Simulation summary

formula  space group  case  experimental value  functional  remark  result
PdTl2Cl3Br  #38  -  -  WC  -  effective mass of electrons 0.84 m₀
ZnCuRhAu  #216  -  -  HSEsol  -  DOS near EF (about ±0.2 eV) 0.151 states/eV per atom; ⟨vF⟩ 10.98 10⁵ m/s
CuPt2Ta  #139  -  -  PET-OMAD-S (machine-learned potential)  -  frequency of the lowest Γ-point optical mode (negative values denote imaginary frequencies) 116.4 1/cm
AgB  P-3m1  -  -  HSE  -  DOS near EF (about ±0.2 eV) 0.287 states/eV per atom; ⟨vF⟩ 9.815 10⁵ m/s
Cu3ScY2  #123  -  -  PET-OMAD-S (machine-learned potential)  -  K0 78 GPa
Cd2Mg2STe3  #8  -  -  r2SCAN+D3(BJ)-ATM  -  effective mass of electrons 0.18 m₀
hexagonal barium dibromide  -  -3% uniaxial strain along [1-100]  unstrained BaBr2 (Pnma): volume = 33.90 Å³/atom (diffraction)  DFT-LDA  -  mean atomic volume 31.2 Å3/atom
SrGaP  P3m1  -  -  BEEF-vdW  -  E_f -0.71 eV/atom
Sc2CaTe3  #164  -  -  r²SCAN  -  DOS near EF (about ±0.2 eV) 0.455 states/eV per atom; Drude plasma energy ħω_p averaged over directions 2.924 eV; in-plane Drude plasma frequency 3.472 eV; Drude plasma frequency for light polarized along c 1.241 eV; (ρλ)_avg over directions 27.90 10⁻¹⁶ Ω m²; ρλ figure of merit for basal-plane transport 19.78 10⁻¹⁶ Ω m²
Ti4AsInN2  #187  -  -  r²SCAN  -  mean atomic volume 13.6 Å3/atom
InZnY2  #225  +1% biaxial strain in the (110) plane  -  r²SCAN  -  DOS near EF (about ±0.2 eV) 0.644 states/eV per atom; ⟨vF⟩ 3.801 10⁵ m/s; E_strain 2.064 meV atom⁻¹; ⟨σ∥⟩ (tension positive) 1.326 GPa
Ta2CSe2  R-3m  -  -  r2SCAN+D3(BJ)  -  frequency of the lowest Γ-point optical mode (negative values denote imaginary frequencies) 101.7 1/cm
RhYGe3  #107  -  -  MS2  -  mean atomic volume 18.7 Å3/atom
Sc3InAlN5  I4mm  -  -  RS-DDH  -  theoretical energy gap 1.31 eV
AgCd2GaSe4  I-42m  -  AgCd2GaSe4 (Pmn21): band gap = 1.7 eV (293 K, optical absorption edge)  HSE  -  theoretical direct band gap 1.433 eV
ZnSr2O2Br2  #12  -  -  r²SCAN  -  mean interatomic distance between strontium and its 3 nearest neighbouring atoms 2.440 Å
Al2GaNAs2  #8  -  -  PET-OMat-S (machine-learned potential)  -  mean atomic volume 19.3 Å3/atom
Al9WNbTi  #42  -  -  GGA-PBEsol  without LO-TO splitting  highest Γ-point phonon frequency 394 1/cm
NiAs-type scandium monotelluride  -  +2% uniaxial strain along [1-100]  -  DFT-LDA  -  frequency of the lowest Γ-point optical mode (negative values denote imaginary frequencies) 123.9 1/cm
thallium(I) hexafluoroantimonate (TlSbF6)  #166  -  -  r²SCAN  doubtful: two programs disagree under PBEsol  minimum distance from Tl to its nearest neighbors 2.950 Å
LaLiOS  #129  -  -  r2SCAN+rVV10  -  theoretical direct band gap 3.636 eV
Co4Y2SiGeAs2  #38  -  -  GGA-PBEsol  -  mixing enthalpy with respect to I4mm YCo2SiAs and I4mm YCo2GeAs 0.338 meV atom⁻¹; Hill-averaged Poisson ratio 0.277; polycrystalline longitudinal sound velocity 5.679 km/s; polycrystalline transverse sound velocity 3.154 km/s; Debye temperature from elastic constants 424.3 K
SnHgSe  #67  +2% biaxial strain in the (001) plane  -  rev-vdW-DF2  -  DOS near EF (about ±0.2 eV) 0.119 states/eV per atom; ⟨σ∥⟩ (tension positive) 1.857 GPa
RhRuHf2  #225  -  -  HSE  -  DOS near EF (about ±0.2 eV) 0.660 states/eV per atom; ⟨vF⟩ 4.862 10⁵ m/s